Calculations on TiNbVBi in I4/mmm (+1% biaxial strain in the (100) plane) with DFT-PBEsol yield a DOS within ~0.2 eV of E_F of 0.749 states/eV per atom, an energy relative to the unstrained structure of 2.407 meV per atom and an average in-plane stress (tensile positive) of 2.135 GPa.

Calculations on cubic YCuPdIn in F4̄3m, cubic (lattice parameters set to YPtPdIn values) with LAK yield a DOS within ~0.2 eV of E_F of 0.544 states/eV per atom and an avg. Fermi velocity v_F of 5.693 10⁵ m/s.

Calculations on monoclinic BaSrZnTeO₆ in Cm, monoclinic with DFT-r2SCAN yield a CBM effective mass of 0.28 mₑ.

Calculations on monoclinic Si₄Se₅SO₂ in C2, monoclinic with DFT-r2SCAN yield a calculated density of 3.410 g cm⁻³, a mean nearest-neighbour distance of 1.945 Å, a unit cell dimension a of 10.45 Å, a b lattice parameter of 5.977 Å, a c of 10.00 Å and a lattice parameter β (conventional cell) of 117.0 °.

With PET-OMat-S (machine-learned potential), we obtain for trigonal Mn₃HgS₂Te₂ in P3m1, trigonal (remark: not the ground state) a bulk modulus of 40 GPa.

Calculations on LiAgIn2Te4 in I-4 with PET-OMAD-S (machine-learned potential) (remark: without LO-TO splitting) yield a highest-frequency Γ mode without LO–TO splitting of 331 cm⁻¹.

Calculations on tetragonal CdIn₂O₄ (cadmium indate) in P4̄2m, tetragonal with DFT-HSE06 yield a mean atomic volume of 18 A^3/atom. In experiments on CdIn2O4 (Fd-3m), the volume is 13.75 Å³/atom (diffraction).

With DFT-r2SCAN, we obtain for CrPt5 in P4/mmm a lowest zone-centre optic mode frequency (negative when imaginary) of 51.54 cm⁻¹.

Calculations on SnSiO4 in P2/c with DFT-r2SCAN yield a unit cell dimension a of 4.466 Å, a b lattice parameter of 5.371 Å, a c of 4.820 Å, a calculated density of 6.066 g cm⁻³, a mean nearest-neighbour distance of 1.814 Å and a lattice parameter β (conventional cell) of 93.45 °.

Calculations on rhombohedral In₃Al₂Sb₂As₃ in R3m, rhombohedral with r²SCAN+D3(BJ)-ATM yield a mean atomic volume of 28 A^3/atom.

With DFT-HSE06, we obtain for tetragonal Mg₃BN₃ (magnesium boron nitride) in P4/mmm, tetragonal ((001) plane strained biaxially by +2%) a theoretical min. direct gap of 1.296 eV.

Calculations on rhombohedral CdSnPAs in R3m, rhombohedral with DFT (LDA) yield a theoretical band-gap energy of 0.0 eV.

With MACE-MPA-0 (machine-learned potential), we obtain for orthorhombic SnPb₄Si₃ in Amm2, orthorhombic a Hill-averaged shear modulus G_H of 7.74 GPa, a modulus of elasticity (Hill average) of 21.67 GPa, a highest Γ-point phonon frequency of the simulation cell of 353.7 cm⁻¹, a ν (Hill average) of 0.400, a longitudinal sound velocity v_l (polycrystalline) of 2.639 km s⁻¹ and a transverse acoustic velocity v_T in polycrystalline form of 1.077 km s⁻¹.

Calculations on orthorhombic Sc₃Zr in Cmmm, orthorhombic with DFT-r2SCAN yield a unit cell dimension a of 6.486 Å, a b lattice parameter of 9.250 Å, a c of 3.229 Å, a calculated density of 3.875 g cm⁻³ and a mean nearest-neighbour distance of 3.229 Å.

Calculations on tetragonal SrGe₂ (strontium digermanide) in I4₁/amd, tetragonal with HSEsol yield a theoretical band-gap energy of 0.0 eV.

Calculations on orthorhombic Cu₂GeS₂Se in Imm2, orthorhombic with MACE-MPA-0 (machine-learned potential) yield a mean atomic volume of 20 A^3/atom.

Calculations on rhombohedral VMoF₆ in R3̄, rhombohedral with MACE-MPA-0 (machine-learned potential) yield a bulk modulus of 44 GPa.

Calculations on monoclinic Sr₄Mg₂BiAsSb₂ in Pm, monoclinic with DFT-PBEsol yield a bulk modulus of 33 GPa.

With TASK, we obtain for wolframite-type scandium tantalate in P2/c, monoclinic a theoretical band-gap energy of 5.2 eV.

With PET-OMAD-S (machine-learned potential), we obtain for orthorhombic In₃AlAs₂P₂ in Fmm2, orthorhombic a Hill-averaged shear modulus G_H of 28.87 GPa, a modulus of elasticity (Hill average) of 75.02 GPa, a ν (Hill average) of 0.299, an empirically estimated Vickers hardness of 4.360 GPa, a longitudinal sound velocity v_l (polycrystalline) of 4.592 km s⁻¹ and a transverse acoustic velocity v_T in polycrystalline form of 2.458 km s⁻¹.

With DFT-r2SCAN, we obtain for monoclinic Ga₂AlP₂As in Cm, monoclinic ([100] axis strained uniaxially by -0.8%) an energy relative to the unstrained structure of 0.577 meV per atom and an applied uniaxial stress (σ > 0 for tension) of -1.093 GPa.

With DFT (LDA), we obtain for tetragonal FeCo₂Ga₄ in I4/mmm, tetragonal a highest spin magnetic moment among all atomic sites of 0.000 μ_B.

With PET-OMat-S (machine-learned potential), we obtain for hexagonal PdInSn in P6₃mc, hexagonal an E_form of -0.3 eV/atom.

Calculations on trigonal Mg₃AuCu₂ in P3̄m1, trigonal with rSCAN yield a mean atomic volume of 16 A^3/atom.